Computed values

formula; symmetry; case; observed; theory; remark; result
W₂O₉B₂; R32; -; -; DD-r²SCANH with spin-orbit coupling; -; calculated band gap 3.98 eV
lanthanum niobium sulfide (LaNb₄S₈); P6₃/mmc; (0001)-oriented surface; -; r2SCAN; -; work function 2.38 eV
AlCuBO₄; Pnma; -; -; r²SCAN+U; -; "density 4.50 g/cm³; energy above competing phases 52 meV/atom"
copper hafnium oxide (Cu₄Hf₃O₈); R-3m; -; -; r2SCAN; -; "density 7.30 g/cm³; cohesive energy 6.12 eV/atom"
potassium lanthanum telluride (KLa₂Te₃); Immm; (001)-oriented surface; -; r²SCAN+rVV10; -; surface energy 0.42 J/m2
rubidium yttrium telluride (RbY₅Te₁₄); P2₁/m; -; -; r²SCAN+rVV10; -; "density 5.93 g/cm³; energy above competing phases 21 meV/atom; cohesive energy 4.06 eV/atom"
zirconium ruthenium osmium boride (Zr₃Ru₂OsB₃); P2/m; -; -; r2SCAN; -; bulk modulus 240 GPa
nickel manganese fluoride (NiMnF₈); I-4; -; -; r²SCAN+rVV10; -; formation energy -2.11 eV/atom
nickel palladium silicide (NiPd₂Si₆); P-3m1; (0001)-oriented surface; -; the study of adsorption in HSE06+D4 (starting from r²SCAN's structures); -; adsorption energy of CO by HSE06+D4 -0.66 eV
La6SnGe2S14; P3; -; -; HSE06; -; "calculated least direct gap 1.71 eV; calculated band gap with spin-orbit coupling 1.46 eV"
mercury beryllium telluride (HgBeTe₂); I-42d; -; -; r²SCAN+rVV10; -; volume 27.7 Å³/atom
La2CoSi; R3m; -; -; r²SCAN+rVV10; -; "largest atomic moment 0.82 μB; magnetisation 0.00 T; size of the spin polarisation at Fermi level 0.00 %; lead of parallel spins over the best other order -9 meV per magnetic atom"
scheelite-type BaMoO4; I41/a; -; optical gap 4.43 eV (at an unstated temperature, by optical absorption, on a single crystal); HSE06; -; calculated band gap 5.58 eV
Ba₁₂SrO₂₀; I4mm; -; -; HSE06; -; "calculated least direct gap 3.07 eV; calculated band gap with spin-orbit coupling 2.66 eV"
Mg₁₄GeTe₁₆; Cmm2; Ag in an interstitial position; -; r²SCAN+rVV10; in a cell of 31 atoms, may include the filling of a band; binding energy of one added Ag atom 0.29 eV
TcIn₂₃Sc₇MgS₄₈; R3; -; -; HSE06; -; calculated band gap 1.96 eV
In₃Cd₈MgAg₄Se₁₅I(11-1) surface; Pm; -; -; r2SCAN; -; surface energy 0.37 J/m2
KVO₃·H₂O; Pna2₁; -; -; GW (G0W0 from r²SCAN); -; calculated band gap 5.62 eV
Zr-Ni-Pt compound Zr₃NiPt₂; Cmcm; (100)-oriented surface, spin polarisation off; -; r2SCAN; -; work function 3.91 eV
Cu₂SiO₃; Amm2; -; -; r2SCAN; -; volume 18.4 Å³/atom
Cu3ScO6; C2/m; (001) surface; -; r²SCAN+U+rVV10; -; surface energy 0.34 J/m2
Li2Co2Ga3; I4/mmm; -; -; r²SCAN+rVV10; -; bulk modulus 51 GPa
indium vanadium oxide (In₂V₂O₇); Fd-3m; -; -; r2SCAN; -; "density 6.19 g/cm³; energy above competing phases 87 meV/atom; cohesive energy 5.29 eV/atom"
calcium iron nitride (Ca₉Fe₂N₈); C2/m; -; -; HSE06; -; calculated least direct gap 0.37 eV